| formula | space group | system | theory | remark | result | experiment |
|---|---|---|---|---|---|---|
| HfSc₃N₄ | No. 221 | uniaxial strain ∥ [001]: +3% | revPBE | - | electronic DOS in a window of about ±0.2 eV centered on the Fermi energy 0.152 states/eV per atom; strain energy Es 10.33 meV/atom; σ (uniaxial, tension positive) 9.319 GPa | - |
| Cr | Im-3m | - | GGA-PBE | - | electronic DOS in a window of about ±0.2 eV centered on the Fermi energy 0.705 states/eV per atom; average Fermi velocity 5.142 10⁵ m/s; G_Hill 126.3 GPa; VRH-averaged elastic modulus E 326.1 GPa; elastic constant C11 490.9 GPa; elastic constant C12 144.8 GPa | shear modulus = 115.4 GPa, Young's modulus = 279.2 GPa (298 K), C11 = 350 GPa (single crystal, 293 K), C12 = 67.8 GPa (bcc, single crystal, 298 K, adiabatic) |
| CdAlGaS₄ | No. 3 | uniaxial strain ∥ [100]: +2% | SevenNet-0 (machine-learned potential) | - | V/N 23.7 Å³/atom | - |
| Fe₃SSe₂ | No. 156 | - | GGA-PBE | - | theoretical density 4.958 g/cm³; mean nearest-neighbour distance 2.291 Å; lattice parameter a 3.707 Å; unit-cell parameter c 20.12 Å; average Fe-site bond length (first coordination sphere) 2.324 Å | - |
| TeSe | P4/mmm | -2.25% uniaxial strain along [110] | LDA (VWN) | - | calculated band-gap energy 0.00 eV | unstrained Se0.5Te0.5 (alloy, P3121): optical gap = 0.75 eV (approximate, nominal composition, optical absorption) |
| Bi₂Sb₄Se₂Te₇ | No. 8 | - | PET-MAD-S 1.6+D3(BJ) (machine-learned potential) | - | formation energy from the elements -0.22 eV/atom | - |
| SbBP₂ | No. 160 | - | PET-OMat-S (machine-learned potential) | - | V/N 19.7 Å³/atom | - |
| TaCrAlC | No. 164 | 20 GPa | r²SCAN | - | lattice parameter a 2.900 Å; unit-cell parameter c 12.83 Å; theoretical density 9.664 g/cm³; mean nearest-neighbour distance 2.163 Å; minimum distance from Ta to its nearest neighbors 2.119 Å; longest center-to-vertex distance in the Ta coordination polyhedron 2.119 Å | - |
| Al₈Se₅S₃ | No. 156 | - | r2SCAN+D3(BJ) | - | theoretical density 3.095 g/cm³; mean nearest-neighbour distance 2.392 Å; lattice parameter a 3.673 Å; unit-cell parameter c 32.45 Å; ⟨dNN⟩ (Al site, 4-fold coordination) 2.438 Å | - |
| RbTe₂O₆ | No. 227 | with the lattice vectors of CsTe₂O₆ | GGA-PBE | - | mean nearest-neighbour distance 2.144 Å; ⟨dNN⟩ (Rb site, 6-fold coordination) 3.233 Å | - |
| ScGa₂In₃N₆ | No. 12 | uniaxial strain ∥ [001]: +2% | GGA-PBEsol | - | calculated Eg^dir 1.376 eV | - |
| TaNbW₂Se₈ | No. 6 | - | GGA-PBEsol | - | V/N 20.1 Å³/atom | - |
| Sr₂ZrTiO₆ | No. 87 | uniaxial strain ∥ [001]: -0.5% | r²SCAN | - | lattice parameter a 5.651 Å; unit-cell parameter c 8.064 Å; theoretical density 5.293 g/cm³; mean nearest-neighbour distance 2.104 Å; minimum distance from Ti to its nearest neighbors 1.957 Å; longest center-to-vertex distance in the Ti coordination polyhedron 1.966 Å | - |
| potassium hexabromoselenate | No. 225 | -0.5% (001) biaxial strain | PET-OMAD-S (machine-learned potential) | - | V/N 30.6 Å³/atom | unstrained K2SeBr6 (Fm-3m): volume = 30.91 Å³/atom (diffraction) |
| Pb₂ZrSnO₆ | No. 99 | - | HSE | - | calculated Eg^dir 3.687 eV | - |
| TiTaC₂ | No. 166 | - | GGA-PBEsol | - | lattice parameter a 3.097 Å; unit-cell parameter c 15.11 Å; theoretical density 10.03 g/cm³; mean nearest-neighbour distance 2.181 Å | - |
| RbLuAsI | No. 160 | 1 GPa | PBE0@PBE | - | calculated band-gap energy 3.32 eV | - |
| Ge₃Si₇ | No. 160 | -1% (0001) biaxial strain | GGA-PBEsol | - | calculated Eg^dir 1.060 eV | - |
| W2MoSi6 | C222 | +0.5% biaxial strain in the (010) plane | GGA-PBEsol | - | longest center-to-vertex distance in the Mo coordination polyhedron 2.664 Å; strain perpendicular to the (010) plane -0.251 % | - |
| tetragonal barium titanate | No. 99 | -0.75% (100) biaxial strain | GGA-PBEsol | - | strain energy Es 1.341 meV/atom; average of the two in-plane principal stresses (tension taken as positive) -2.012 GPa | - |
| Y₂Pd₂Pb | No. 127 | uniaxial strain ∥ [001]: +1% | r²SCAN | - | V/N 22.6 Å³/atom | unstrained Y2Pd2Pb (P4/mbm): volume = 21.95 Å³/atom (diffraction) |
| SbGa₄PAs₄ | No. 8 | - | GGA-PBEsol | doubtful: it includes the strain energy of another functional's geometry | formation energy from the elements -0.12 eV/atom | - |
| YScInN₃ | No. 44 | with the lattice vectors of YScGaN₃ | GGA-PBEsol | - | effective mass of electrons 0.36 m_e | - |
| AlTaC₂ | No. 186 | - | optB88-vdW | doubtful | harmonic average of the effective mass of holes over crystal directions 1.255 m_e | - |